Calculated properties

DFT-PBEsol predicts that Na2SnTeO6 (space group R3, #146) (+1% uniaxial strain along [0001]) has an atomic volume of 13.3 Å³ per atom. In experiments on unstrained Na2SnTeO6 (P21/c), the volume is 11.35 Å³/atom (diffraction).
DFT-r2SCAN gives Cd2Mg3ZnS6 (space group Cm, #8) a reciprocal of the direction-averaged inverse hole effective mass of 0.622 m_e and a maximum zone-centre phonon frequency ω_max of the modelled cell of 377.8 1/cm.
rVV10 predicts that WPt2S2Se4 (space group P3m1) has a stiffness matrix element C44 of 17.95 GPa and a Poisson's ratio (Voigt–Reuss–Hill average) of 0.266.
PBEsol+SOC gives TaAu2 (space group P6/mmm) (remark: without LO-TO splitting) a highest phonon wavenumber at q = 0 (without LO–TO splitting) of 182 1/cm.
CAM-B3LYP gives TeSe2 (space group R-3m, #166) a calculated Eg^dir of 2.432 eV.
DFT-r2SCAN gives BaSrB2S5 (space group P1, #1) (remark: without LO-TO splitting) a highest phonon wavenumber at q = 0 (without LO–TO splitting) of 924 1/cm.
DFT-r2SCAN predicts that Cu2Ga2STe3 (space group C2, #5) (+3.6% shear strain between [100] and [010]) has a lowest Γ-point phonon frequency excluding acoustic modes (imaginary reported as negative) of 63.26 1/cm.
OFR2 gives AgCu5Sn2 (space group Amm2, #38) (remark: doubtful) a mean density of states in a window of roughly ±0.2 eV centred on EF of 0.285 states/eV per atom.
rVV10 gives B2BrI5 (space group Pm, #6) (remark: doubtful) a reciprocal of the direction-averaged inverse hole effective mass of 1.405 m_e.
DFT-r2SCAN predicts that tungsten carbide (space group Cmcm, #63) has an atomic volume of 11.4 Å³ per atom. In experiments on WC (P-6m2), the volume is 10.38 Å³/atom (300 K, diffraction).
r2SCAN+rVV10 gives carbon (space group R-3m, #166) (+3.6% uniaxial strain along [0001]) an atomic volume of 9.2 Å³ per atom. Measurements on unstrained C (Fd-3m) find a volume of 5.67 Å³/atom (283 K, diffraction).
DFT-PBEsol gives RbBrF2 (space group R-3m, #166) an a of 4.566 Å, a cell length c of 17.94 Å, a theoretical density of 3.129 g/cm3, a mean nearest-neighbour distance of 2.188 Å and an average distance from Rb to its 6 nearest neighbors of 2.824 Å.
DFT-r2SCAN predicts that BaCaAuSb (space group F-43m, #216) (remark: without LO-TO splitting) has a highest phonon wavenumber at q = 0 (without LO–TO splitting) of 129 1/cm.
DFT-HSE06 predicts that CaMg3Rh4N4 (space group I-42m, #121) has a calculated band gap Eg of 0.00 eV.
SevenNet-l3i5 (machine-learned potential) predicts that BaTa2S6 (space group P-31m, #162) has a formation energy from the elements of -1.24 eV per atom.
PET-OMat-S (machine-learned potential) gives K2Li4BiAs (space group Pmm2) a formation energy from the elements of -0.52 eV per atom.
DFT-r2SCAN gives Cd2ZnTe3 (space group P3m1, #156) (-0.5% biaxial strain in the (0001) plane) a calculated band gap Eg of 1.17 eV.
DFT-PBEsol predicts that TaGeAs (space group P3_212, #153) has a bulk modulus B of 158 GPa.
DFT-r2SCAN predicts that WIr2Cu (space group I4/mmm) has a formation energy from the elements of -0.19 eV per atom.
DFT-r2SCAN predicts that Ge3Sn2SeTe4 (space group I4mm, #107) has an atomic volume of 28.9 Å³ per atom.
DFT-PBEsol gives Pt2AgAu5 (space group I4/mmm, #139) (-3% uniaxial strain along [110]) (remark: without LO-TO splitting) a highest phonon wavenumber at q = 0 (without LO–TO splitting) of 180 1/cm.
DFT-r2SCAN gives stannite CuZn2InS4 (space group I-42m) (+2.4% uniaxial strain along [110], other dimensions held) a lowest Γ-point phonon frequency excluding acoustic modes (imaginary reported as negative) of 82.54 1/cm.
DFT-PBEsol predicts that Hf2RuRh (space group P4/mmm, #123) has a resistivity ρ at 300 K of 20.2 uOhm cm.
PET-OMat-S (machine-learned potential) gives Au3InAl2 (space group P4/mmm, #123) (remark: doubtful: it relaxed to a cell whose proportions differ from the given one's by over 8%) a formation energy from the elements of -0.24 eV per atom.
DFT-r2SCAN predicts that SrAu5 (space group P6/mmm, #191) (on the lattice of SrPt5) (remark: without LO-TO splitting) has a highest phonon wavenumber at q = 0 (without LO–TO splitting) of 230 1/cm.
DFT-r2SCAN predicts that KNaS (space group P63/mmc) has a reciprocal of the direction-averaged inverse hole effective mass of 0.832 m_e.
DFT-PBEsol predicts that Cd2Hg2Se3Te (space group Pm, #6) has a Hill shear modulus of 13.51 GPa, an aggregate Young's modulus Y (VRH) of 37.08 GPa, a Poisson's ratio (Voigt–Reuss–Hill average) of 0.372, a longitudinal acoustic velocity (polycrystalline average) of 3.104 km/s, a transverse elastic wave velocity in the polycrystal of 1.402 km/s and a θD from the mean sound velocity of 151.6 K.
HSEsol gives A15 Mo3Ir (at 5 GPa) a calculated band gap Eg of 0.00 eV. Experimentally, Mo3Ir (Pm-3n) at ambient pressure has a band gap of 0 eV (a metal, no gap).
DFT (LDA) predicts that K2CaMgP2 (space group P-4m2, #115) (remark: doubtful: it includes the strain energy of another functional's geometry) has a formation energy from the elements of -0.76 eV per atom.
DFT-PBEsol gives SbAsO4 (space group I41md) a formation energy from the elements of -1.20 eV per atom.
DFT-PBEsol predicts that Mo2GeSi3 (space group Amm2) (remark: without LO-TO splitting) has a highest phonon wavenumber at q = 0 (without LO–TO splitting) of 409 1/cm.
DFT-PBEsol predicts that zinc orthostannate (space group I-42m, #121) has a lowest Γ-point phonon frequency excluding acoustic modes (imaginary reported as negative) of 121.8 1/cm, a direction-averaged lattice contribution to the thermal conductivity at 300 K of 7.080 W/(m K), a lattice contribution to the thermal conductivity normal to the c axis at 300 K of 5.229 W/(m K), a lattice contribution to the c-axis thermal conductivity at 300 K of 10.78 W/(m K) and an average lattice thermal conductivity of the isotopically pure crystal at 300 K of 7.223 W/(m K).